chalcopyrite MgGeP₂, lithium replacing magnesium (Li_Mg), site fraction 1/8 | GGA-PBE | lattice constant a 5.809 Å | lattice constant c 10.61 Å | mean distance from the doped site to its 4 nearest neighbours 2.479 Å | change in volume per atom -0.764 %
MnMgO₃ (R3̄, no. 148), neutral lithium interstitial (Liᵢ), 40 atoms/cell | GGA-PBEsol | calculated widest gap near the Fermi level 1.637 eV | calculated gap between filled and empty levels 0.000 eV
Cu2TlSe2 (I4/mmm) | r²SCAN | lattice constant a 3.858 Å | lattice constant c 14.30 Å [measured: a = 3.857, c = 14.041 Å (300 K, powder X-ray diffraction)]
(001)-oriented scrutinyite-type SnO₂ surface, 10.6 Å thick film | rigid-ion Morse (force field) | surface energy 2.0 J/m²
AlGaP₂ (R3m, no. 160), silicon replacing gallium (Si_Ga), x_Si = 14.3% | GGA-PBE | lattice constant a 3.871 Å | lattice constant c 19.11 Å | mean distance from the doped site to its 4 nearest neighbours 2.301 Å | change in volume per atom -0.958 %
(110)-oriented Ga₂NiPt surface (P4/mmm, no. 123), 8.5 Å thick film | DFT-LDA (remark: doubtful: it includes the strain energy of another functional's geometry) | surface energy 1.2 J/m²
(010)-oriented Nb₂O₅ surface (Pmmn, no. 59), 12.9 Å thick film | RPBE | calculated band gap 1.3 eV [measured: bulk Nb2O5 (phase not stated): band gap = 3.49 eV]
Cu₄Pt (R3̄m, no. 166) | DFT-LDA | elastic constant C33 337.8 GPa | elastic constant C44 58.85 GPa
In4AlAs5 (I-4m2) | GGA-PBEsol | energy of formation -0.2 eV per atom
GeP, neutral vacancy on the phosphorus sublattice (V_P) (site 3 of 3) in a sheet, 36 atoms/cell | GGA-PBE | height between the outermost atoms 5.038 Å | mean outward shift of the defect site's first shell of neighbours -0.153 Å | largest shift of a host atom 0.301 Å
CsCl-type ZnLa | r²SCAN | volume 26 Å³ per atom [measured: volume = 26.37 Å³/atom (diffraction)]
L10 PtNi | GGA-PBEsol | density of states within about 0.4 eV of the Fermi level 1.471 states/eV per atom | spin polarisation near the Fermi level -34.49 % | largest spin moment on one atom 0.649 μB | Drude plasma energy (mean over directions) 7.127 eV | Drude plasma energy (in the basal plane) 7.262 eV | Drude plasma energy (along c) 6.849 eV [measured: Ni0.5Pt0.5 (alloy, Fm-3m): ordered moment = 0.28 μB (for Ni, magnetic diffuse neutron scattering)]
CdMgTe₂ (R3m, no. 160), vanadium replacing cadmium, 14.3% V doping, in-plane biaxial strain of +0.75%, (0001) orientation (pseudocubic {111}) | GGA-PBEsol | lattice constant a 4.613 Å | lattice constant c 22.17 Å | mean distance from the doped site to its 4 nearest neighbours 2.706 Å | change in volume per atom -0.198 %
(100)-oriented Si₃C₂Ge surface (I4̄m2, no. 119), 6.6 Å thick film | r²SCAN | work function 4.5 eV
WSiC2 (P63mc), neutral W vacancy, 32-atom cell | RPBE | density of states within about 0.4 eV of the Fermi level 0.316 states/eV per atom
InTe, antimony replacing tellurium (Sb_Te) in a sheet, site fraction 1/18 | r2SCAN+rVV10 (remark: doubtful: it includes the strain energy of another functional's geometry) | substitution energy 1.6 eV
SiGe (P6̄m2, no. 187) | PBE0 | calculated band gap 1.6 eV [measured: Si0.5Ge0.5 (alloy, amorphous): optical gap = 1.43 eV (film, hydrogenated a-Si,Ge:H, about 50 at.% Ge, magnetron sputtered, Tauc plot)]
InAlHgS₂Se₂ (C2, no. 5), neutral vacancy on the indium sublattice (V_In), 35 atoms/cell | DFT-LDA | net spin moment of the cell 1 μB | largest spin moment on one atom 0.443 μB
(001)-oriented VNb₂CN₂ surface (I4/mmm, no. 139), 20.0 Å thick film | PET-OMat-S (machine-learned potential) | surface energy 0.3 J/m²
ZrTiN2I2 (Pmm2) | PBE+D3(BJ) | lattice constant a 3.627 Å | lattice constant b 4.015 Å | lattice constant c 9.137 Å | density 5.253 g/cm³ | mean distance to the nearest neighbour 2.336 Å | mean spacing of the layers 9.137 Å
chalcopyrite SnMgP₂, neutral vacancy on the tin sublattice (V_Sn), 32 atoms/cell | GGA-PBEsol | net spin moment of the cell 2 μB | largest spin moment on one atom 0.386 μB
hexagonal Fe₂P, chlorine replacing phosphorus (Cl_P) (site 2 of 2), site fraction 1/9 | GGA-PBE | lattice constant a 5.790 Å | lattice constant c 3.447 Å | mean distance from the doped site to its 9 nearest neighbours 2.333 Å | change in volume per atom 0.112 %
(001)-oriented anosovite-type Ta₃N₅ surface, 5.2 Å thick film | GGA-PBE | ionization potential 5.3 eV [measured: Ta3N5 (orthorhombic, Cmcm): ionisation energy = 6.2 eV (nanostructure, UPS)]
Ge₂SeS (Pmc2₁, no. 26) | PET-OMAD-S (machine-learned potential) (remark: doubtful: it includes the strain energy of another functional's geometry) | energy of formation -0.3 eV per atom
(001)-oriented AgCa surface (Cmcm, no. 63), 11.7 Å thick film | MACE-MPA-0 (machine-learned potential) | surface energy 0.6 J/m²
NbTiO₄ (Cmmm, no. 65) | DFT-LDA | volume 11 Å³ per atom
SnGeO₄ (Pmn2₁, no. 31) | GGA-PBE | energy of formation -1.6 eV per atom
Ti₂ZrHfSi₈ (C2, no. 5), arsenic replacing silicon (As_Si) (site 4 of 6), site fraction 1/24 | r²SCAN | density of states within about 0.4 eV of the Fermi level 0.285 states/eV per atom
(100)-oriented TaYO₄ surface (P2₁, no. 4), 10.2 Å thick film | GGA-PBEsol | electron affinity 3.9 eV
MgMn (Pm-3m), Cu substituting for Mn, 1 in 16 | r²SCAN | substitution energy 0.0 eV
schafarzikite-type NiSb₂O₄, neutral vacancy on the nickel sublattice (V_Ni), 28 atoms/cell | r2SCAN+rVV10 (remark: not the ground state) | net spin moment of the cell 4 μB | largest spin moment on one atom 1.600 μB
Sn2GeN4 (P21/m) | GGA-PBEsol | shear modulus (Hill average) 40.99 GPa | Young's modulus (Hill average) 111.8 GPa | highest zone-centre vibration of the computed cell 833.7 cm⁻¹ | energy of mixing from Ge3N4 and Sn3N4 in the P63/m structure 35.81 meV/atom | Poisson's ratio (Hill average) 0.363 | Vickers hardness (empirical estimate) 6.190 GPa